Computed values

| Formula | Symmetry | Case | Functional | Remark | Result | measured |
|---|---|---|---|---|---|---|
| filled skutterudite EuRu4Sb12 | - | - | r²SCAN | the magnetic order is undecided | largest atomic moment 6.87 μB; magnetisation 0.18 T; size of the spin polarisation at Fermi level 28 %; lead of parallel spins over the best other order 4 meV per magnetic atom | saturation moment per atom 0.365 μB (filled skutterudite, polycrystal, 2.1 K, saturated above 1 T) |
| RbNa2HoBr6 | C2, No. 5 | - | PBEsol, at 300 K with vibrations | - | volume at 300 K with vibrations by PBEsol 38.17 Å³ per atom | - |
| Mn2PtO6 | C2/m, No. 12 | - | r²SCAN | the magnetic order is undecided | largest atomic moment 2.43 μB; magnetisation 0.00 T; size of the spin polarisation at Fermi level 95 %; lead of parallel spins over the best other order -35 meV per magnetic atom | - |
| AgVF7 | P-1, No. 2 | - | r2SCAN+U | - | density 3.59 g/cm³ | - |
| NiCO3 | R-3c | - | HSE | - | narrowing of the HSE06 gap on aligning the spins 0.61 eV; HSE06 gap with parallel spins 4.77 eV | - |
| BaPbBr4 | I4_1/amd, No. 141 | - | r2SCAN+rVV10 | - | density 5.26 g/cm³; energy above competing phases 43 meV/atom; cohesive energy 3.64 eV/atom | - |
| Ba2AuC2 | C2/m | - | GGA-PBE | - | density 5.76 g/cm³; energy above competing phases 166 meV/atom; cohesive energy 4.70 eV/atom; states at Fermi level 0.73 per eV per atom | - |
| K2SnGeF6 | Pm, No. 6 | - | G0W0@r2SCAN, before the exciton | - | calculated band gap by G0W0, before the exciton 6.75 eV | - |
| CaSn(BO3)2 | R-3, No. 148 | - | TASK | - | calculated excess of the least direct gap over the band gap in TASK 0.43 eV | - |
| CaGeI4 | C2/m, No. 12 | - | r2SCAN+rVV10 | - | formation energy -1.07 eV per atom | - |
| FeOCl | Pmmn | double counting: following, kelvin: 600 | PBEsol+DMFT at 600 K | - | magnetic ions' share of the states at the poorer edge of that gap 43 % | - |
| Sr4As2O | I4/mmm, No. 139 | - | HSE | - | calculated band gap 1.84 eV | - |
| Ni2MnAl | Fm-3m, No. 225 | - | r²SCAN | - | formation energy -0.50 eV per atom | Ni2MnAl (alloy, Pm-3m): formation enthalpy -128 kJ/mol (high-temperature direct reaction calorimetry) |
| LiGeTaO5 | Cc | - | r2SCAN with spin-orbit coupling | - | spin splitting at the valence edge in r2SCAN 0.000 meV; Rashba coefficient of the valence edge in r2SCAN 0.01 eV Å; spin splitting at the conduction edge in r2SCAN 3 meV; Rashba coefficient of the conduction edge in r2SCAN 0.10 eV Å; share of the conduction edge's spins on one axis in r2SCAN 73 % | - |
| 2H-LiNbS2 | - | - | GGA-PBE | - | density 4.27 g/cm³; energy above competing phases -53 meV/atom; cohesive energy 5.02 eV/atom | - |
| SrReOF4 | C2/c | - | r²SCAN | - | net magnetic moment 0.00 μB per atom | - |
| RbLi5O2F2 | C222, No. 21 | - | GGA-PBE | - | net magnetic moment 0.00 μB per atom | - |
| Na2MnSiSe4 | I-4, No. 82 | - | r²SCAN | - | volume 26.5 Å³ per atom | - |
| TaNi8 | I4/mmm, No. 139 | - | r²SCAN | - | bulk modulus 228 GPa | - |
| Ba4Co2O3(PO4)2 | R-3m, No. 166 | - | r2SCAN+U | - | density 5.46 g/cm³ | - |
| Ba2FeWO6 | I4/mmm, No. 139 | - | r2SCAN+U | - | density 7.38 g/cm³ | - |
| Sr2CoRh3Si4 | P-4m2, No. 115 | - | r²SCAN | - | formation energy -0.84 eV per atom | - |
| Tl2SrO4 | Pnma, No. 62 | - | r²SCAN | - | formation energy -1.49 eV per atom | - |
| BaAlF5 | P21 | - | HSE | - | calculated band gap 10.01 eV | - |
| LiNiRhF6 | P4_2nm, No. 102 | - | GGA-PBE | - | formation energy -1.93 eV per atom | - |
| BaGaAlSe4 | I-4, No. 82 | - | HSE | - | calculated band gap 3.70 eV | - |
| ThNi2Ge2 | I4/mmm, No. 139 | - | r²SCAN | - | formation energy -0.72 eV per atom | - |
| AgTaS3 | Cmcm, No. 63 | - | HSE | - | calculated band gap 0.30 eV | - |
| perovskite CaMoO3 | - | double counting: following, kelvin: 600 | PBEsol+DMFT at 600 K | - | magnetic ions' share of the states at the poorer edge of the gap by DMFT, taken as 0 if there is no gap or a wide band sets it 0.0 % | - |
| BaRu2O6 | P-31m, No. 162 | - | HSE | - | volume 14.8 Å³ per atom | - |
| SrB3C3 | Pm-3n | - | r²SCAN | - | net magnetic moment 0.00 μB per atom | - |
| CrVCl4 | C2/c, No. 15 | - | r2SCAN+U | - | lead of parallel spins over the best other order -18 meV per magnetic atom | - |